Calculated properties

[MACE-MPA-0 (machine-learned potential)] SnGe₂Se₃ (space group #8): volume per atom = 25.2 Å^3/atom
[PET-OMat-S (machine-learned potential)] Y₃Hf₃CoHg₂ (space group #38), [010] axis strained uniaxially by -2.4%: volume per atom = 23.5 Å^3/atom
[r2SCAN] zinc blende beryllium selenide (space group #216): volume per atom = 17.2 Å^3/atom
[r2SCAN+rVV10] MoPt2Si3 (space group Pmc21), +2% biaxial strain in the (001) plane: volume per atom = 15.0 Å^3/atom [lab value: unstrained MoPt2Si3 (Pmc21): volume = 14.57 Å³/atom (293 K, diffraction)]
[r2SCAN] alpha-molybdenum diboride (space group #191): volume per atom = 8.7 Å^3/atom [lab value: volume = 8.14 Å³/atom (diffraction)]
[PBE+D3(BJ)] Pt₂SnTe₆ (space group #164), [11̄00] axis strained uniaxially by -3%: volume per atom = 25.8 Å^3/atom
[PET-OMAD-S (machine-learned potential)] AgAuS (space group #62): volume per atom = 19.9 Å^3/atom
[PBEsol] InAuS₃ (space group #9), +1.5% biaxial strain parallel to (001): volume per atom = 23.7 Å^3/atom
[PBEsol] Pb₂SeTe (space group #166): volume per atom = 30.8 Å^3/atom
[PBE] elpasolite-type Cs₂AgInF₆: volume per atom = 19.6 Å^3/atom
[LDA] GaBSb₂ (space group #160): volume per atom = 22.4 Å^3/atom
[PET-OMAD-S (machine-learned potential)] Li₆SiWTe₈ (space group #111): volume per atom = 35.0 Å^3/atom
[PET-OMat-S (machine-learned potential)] TaAl (space group P4/mmm): volume per atom = 16.8 Å^3/atom
[RPBE] elpasolite cesium sodium lanthanum chloride (space group #225): volume per atom = 36.3 Å^3/atom
[SevenNet-l3i5 (machine-learned potential)] Ce₂TiAlO₆ (space group #123): volume per atom = 11.5 Å^3/atom
[MEAM (force field)] Fe₃Co (space group #65), [010] axis strained uniaxially by -3%: volume per atom = 11.5 Å^3/atom
[PBEsol] HfZrTiN₃ (space group #156), +1.5% biaxial strain parallel to (0001): volume per atom = 11.0 Å^3/atom
[r2SCAN] chalcopyrite magnesium silicon arsenide: volume per atom = 23.4 Å^3/atom
[r2SCAN] Ag₂V₃S₆Te (space group #189), [11̄00] axis strained uniaxially by -1.2%: volume per atom = 17.6 Å^3/atom [lab value: unstrained Ag2V3S6Te (P-62m): volume = 17.74 Å³/atom (293 K, diffraction)]
[SevenNet-l3i5 (machine-learned potential)] LaAu (space group Cmcm), at 0.5 GPa: volume per atom = 27.9 Å^3/atom
[LDA] WSSe (space group R3m): volume per atom = 18.3 Å^3/atom
[SevenNet-0 (machine-learned potential)] YVCoAu (space group Amm2), at 2.5 GPa: volume per atom = 18.4 Å^3/atom
[PBE] ScMn₂Co₅B₂ (space group #127): volume per atom = 10.8 Å^3/atom
[PBEsol] PtCuAl (space group I4mm), at 6 GPa: volume per atom = 13.0 Å^3/atom
[PBE+D3(BJ)] Sn₂Pt₃Se₁₀ (space group #164): volume per atom = 22.0 Å^3/atom
[PBEsol] cubic perovskite cesium lead bromide, [110] axis strained uniaxially by +1.2%: volume per atom = 40.6 Å^3/atom [lab value: unstrained CsPbBr3 (Pm-3m): volume = 40.45 Å³/atom (diffraction)]
[PBEsol] Li₂CoNiO₄ (space group #119): volume per atom = 8.0 Å^3/atom
[r2SCAN] BePbCTe (space group I212121): volume per atom = 24.2 Å^3/atom
[r2SCAN] PbGe (space group #216): volume per atom = 31.7 Å^3/atom
[PBEsol] Ru4SnSi3 (space group R3): volume per atom = 14.0 Å^3/atom
[MACE-MPA-0 (machine-learned potential)] Zr₂Ir₃Pt₃B₂ (space group #99) (remark: doubtful: it relaxed to a cell whose proportions differ from the given one's by over 8%): volume per atom = 15.0 Å^3/atom
[PBEsol] Ru₂PtAgAl (space group #107), [110] axis strained uniaxially by +4.5%: volume per atom = 14.5 Å^3/atom